Simulation summary

| crystal | symmetry | case | expt. | theory | result |
|---|---|---|---|---|---|
| HfSi8Ti2Zr | Amm2 | +1% biaxial strain in the (001) plane | - | r²SCAN | electronic density of states near the Fermi level (within about 0.4 eV) 0.253 states/eV per atom; E_strain 2.977 meV per atom; half-trace of the in-plane stress tensor (compression negative) 3.122 GPa |
| Bi8Te9 | R-3m | - | volume = 34.02 Å³/atom (diffraction) | PBE+D3(BJ) | average volume per atom 33.7 Å³/atom |
| kesterite Cu2Se4SnZn | I-4 | at 1 GPa | Cu2Se4SnZn (kesterite, I-4) at ambient pressure: band gap = 1.0 eV (approximate value) | GGA-PBE | calculated VBM–CBM gap 0.00 eV |
| Ga2PAs | P3m1 | P3m1 order with 33% unlike pairs | - | r²SCAN | average volume per atom 21.5 Å³/atom |